{"formula": "orthorhombic Fe₅CoGa₂", "sg": "Pbam", "xc": "r2SCAN", "optical reflectivity at a wavelength of 589 nm [%]": 65.77, "index of refraction n for 589 nm light": 2.483, "imaginary part of the refractive index at 589 nm": 4.109, "index of refraction n for 193 nm light": 1.621, "imaginary part of the refractive index at 193 nm": 1.875}
{"formula": "orthorhombic Mg₃YTe₄", "sg": "Cmmm", "case": "+1% biaxial strain in the (001) plane", "xc": "r2SCAN", "optical reflectivity at a wavelength of 589 nm [%]": 18.95, "index of refraction n for 589 nm light": 2.522, "imaginary part of the refractive index at 589 nm": 0.203, "index of refraction n for 193 nm light": 1.404, "imaginary part of the refractive index at 193 nm": 2.357}
{"formula": "orthorhombic ZrTa₂Ti₃Ge₂Si", "sg": "Amm2", "xc": "PBEsol", "optical reflectivity at a wavelength of 589 nm [%]": 56.83, "index of refraction n for 589 nm light": 2.714, "index of refraction n for 193 nm light": 2.095, "imaginary part of the refractive index at 193 nm": 2.215}
{"formula": "orthorhombic AgZn₂GaO₄", "sg": "Ama2", "xc": "r2SCAN", "optical reflectivity at a wavelength of 589 nm [%]": 12.63, "index of refraction n for 589 nm light": 2.028, "imaginary part of the refractive index at 589 nm": 0.341, "index of refraction n for 193 nm light": 2.011, "imaginary part of the refractive index at 193 nm": 0.594}
{"formula": "tetragonal Mn₂FePtPd₂", "sg": "P4mm", "case": "+3% uniaxial strain along [110], other dimensions held", "xc": "r2SCAN", "remark": "not the ground state", "optical reflectivity at a wavelength of 589 nm [%]": 52.31, "index of refraction n for 589 nm light": 2.355, "imaginary part of the refractive index at 589 nm": 2.915, "index of refraction n for 193 nm light": 1.047, "imaginary part of the refractive index at 193 nm": 1.745}
{"formula": "trigonal MoSnS₂Te₂", "sg": "P3̄m1", "case": "on the lattice of ZrSnS2Te2", "xc": "rev-vdW-DF2", "optical reflectivity at a wavelength of 589 nm [%]": 44.73, "index of refraction n for 589 nm light": 3.135, "imaginary part of the refractive index at 589 nm": 2.365, "index of refraction n for 193 nm light": 0.992, "imaginary part of the refractive index at 193 nm": 2.050}
{"formula": "B2 TiRu", "case": "-1.5% uniaxial strain along [111]", "xc": "WC", "optical reflectivity at a wavelength of 589 nm [%]": 58.96, "index of refraction n for 589 nm light": 5.044, "imaginary part of the refractive index at 589 nm": 3.554, "index of refraction n for 193 nm light": 0.859, "imaginary part of the refractive index at 193 nm": 2.642}
{"formula": "orthorhombic GaNbF₈", "sg": "Amm2", "case": "on the lattice of InNbF8", "xc": "TASK", "optical reflectivity at a wavelength of 589 nm [%]": 4.336, "index of refraction n for 589 nm light": 1.526, "imaginary part of the refractive index at 589 nm": 0.000, "index of refraction n for 193 nm light": 1.762, "imaginary part of the refractive index at 193 nm": 0.132}
{"formula": "MgAl₂O₄ spinel", "case": "+1.5% uniaxial strain along [111]", "experiment": "unstrained MgAl2O4 (Fd-3m): refractive index 1.718 (powder, at 589 nm, grain immersion)", "xc": "r2SCAN-L", "optical reflectivity at a wavelength of 589 nm [%]": 7.016, "index of refraction n for 589 nm light": 1.721, "imaginary part of the refractive index at 589 nm": 0.000, "index of refraction n for 193 nm light": 1.966, "imaginary part of the refractive index at 193 nm": 0.170}
{"formula": "Ca4HfPtO8", "sg": "P2/m", "case": "-3% biaxial strain in the (010) plane", "xc": "r2SCAN", "optical reflectivity at a wavelength of 589 nm [%]": 14.79, "index of refraction n for 589 nm light": 2.250, "imaginary part of the refractive index at 589 nm": 0.021, "index of refraction n for 193 nm light": 2.188, "imaginary part of the refractive index at 193 nm": 0.749}
{"formula": "VWZr2C4", "sg": "R-3m", "case": "on the lattice of VWTi2C4", "xc": "r2SCAN", "optical reflectivity at a wavelength of 589 nm [%]": 47.52, "index of refraction n for 589 nm light": 2.908, "imaginary part of the refractive index at 589 nm": 2.625, "index of refraction n for 193 nm light": 2.260, "imaginary part of the refractive index at 193 nm": 2.052}
{"formula": "CaRhP", "sg": "P42/mmc", "xc": "r2SCAN", "remark": "doubtful", "optical reflectivity at a wavelength of 589 nm [%]": 53.18, "index of refraction n for 589 nm light": 1.103, "imaginary part of the refractive index at 589 nm": 2.236}
{"formula": "AgAuSn8", "sg": "C222", "xc": "PBEsol", "optical reflectivity at a wavelength of 589 nm [%]": 78.19, "index of refraction n for 589 nm light": 2.610, "imaginary part of the refractive index at 589 nm": 5.902, "index of refraction n for 193 nm light": 0.513, "imaginary part of the refractive index at 193 nm": 2.006}
{"formula": "MoSn2S2Se4", "sg": "P3m1", "case": "at 6 GPa", "xc": "r2SCAN+rVV10", "optical reflectivity at a wavelength of 589 nm [%]": 30.64, "index of refraction n for 589 nm light": 3.312, "imaginary part of the refractive index at 589 nm": 0.712, "index of refraction n for 193 nm light": 2.114, "imaginary part of the refractive index at 193 nm": 2.411}
{"formula": "TeO2H2", "sg": "P4/mmm", "xc": "r2SCAN+D3(BJ)", "optical reflectivity at a wavelength of 589 nm [%]": 41.61, "index of refraction n for 589 nm light": 0.358, "imaginary part of the refractive index at 589 nm": 0.781, "index of refraction n for 193 nm light": 1.198, "imaginary part of the refractive index at 193 nm": 0.529}
{"formula": "monoclinic Tl₂SnSeTe", "sg": "P2₁/m", "xc": "r2SCAN50", "optical reflectivity at a wavelength of 589 nm [%]": 29.62, "index of refraction n for 589 nm light": 3.388, "imaginary part of the refractive index at 589 nm": 0.000, "index of refraction n for 193 nm light": 1.667, "imaginary part of the refractive index at 193 nm": 2.391}
{"formula": "Au3Zn", "sg": "Immm", "case": "on the lattice of Au3Al", "xc": "r2SCAN", "optical reflectivity at a wavelength of 589 nm [%]": 74.64, "index of refraction n for 589 nm light": 1.251, "imaginary part of the refractive index at 589 nm": 3.829, "index of refraction n for 193 nm light": 1.570, "imaginary part of the refractive index at 193 nm": 1.524}
{"formula": "trigonal In₃Al₃As₅Sb", "sg": "P3m1", "case": "on the lattice of In3Al3P5Sb", "xc": "PBEsol", "optical reflectivity at a wavelength of 589 nm [%]": 37.18, "index of refraction n for 589 nm light": 4.064, "imaginary part of the refractive index at 589 nm": 0.483, "index of refraction n for 193 nm light": 1.076, "imaginary part of the refractive index at 193 nm": 2.564}
{"formula": "hexagonal Mg₄Pt₂GaPb", "sg": "P6̄m2", "case": "on the lattice of Mg4Pt2GaGe", "xc": "PBEsol", "optical reflectivity at a wavelength of 589 nm [%]": 54.54, "index of refraction n for 589 nm light": 3.133, "imaginary part of the refractive index at 589 nm": 3.238, "index of refraction n for 193 nm light": 1.243, "imaginary part of the refractive index at 193 nm": 1.889}
{"formula": "tetragonal Nb₂RuPt₃Si₄", "sg": "P4̄m2", "case": "at 15 GPa", "xc": "r2SCAN", "optical reflectivity at a wavelength of 589 nm [%]": 51.95, "index of refraction n for 589 nm light": 3.979, "imaginary part of the refractive index at 589 nm": 2.887, "index of refraction n for 193 nm light": 2.022, "imaginary part of the refractive index at 193 nm": 2.072}
{"formula": "trigonal Ta₂ReS₂Se₄", "sg": "P3m1", "xc": "r2SCAN+D3(BJ)", "optical reflectivity at a wavelength of 589 nm [%]": 27.89, "index of refraction n for 589 nm light": 3.052, "imaginary part of the refractive index at 589 nm": 0.715, "index of refraction n for 193 nm light": 2.143, "imaginary part of the refractive index at 193 nm": 2.081}
{"formula": "trigonal In₅GaP₃Sb₃", "sg": "P3m1", "xc": "r2SCAN", "optical reflectivity at a wavelength of 589 nm [%]": 38.07, "index of refraction n for 589 nm light": 3.968, "imaginary part of the refractive index at 589 nm": 0.973, "index of refraction n for 193 nm light": 1.024, "imaginary part of the refractive index at 193 nm": 2.332}
{"formula": "monoclinic Sr₂YRuO₆", "sg": "C2/m", "xc": "PBEsol", "optical reflectivity at a wavelength of 589 nm [%]": 26.19, "index of refraction n for 589 nm light": 2.929, "imaginary part of the refractive index at 589 nm": 0.660, "index of refraction n for 193 nm light": 2.520, "imaginary part of the refractive index at 193 nm": 0.961}
{"formula": "C49 ZrSi₂", "case": "+2.25% uniaxial strain along [100]", "experiment": "unstrained ZrSi2 (Cmcm): refractive index 3.544", "xc": "TPSS", "optical reflectivity at a wavelength of 589 nm [%]": 54.65, "index of refraction n for 589 nm light": 4.378, "imaginary part of the refractive index at 589 nm": 3.113, "index of refraction n for 193 nm light": 1.462, "imaginary part of the refractive index at 193 nm": 2.973}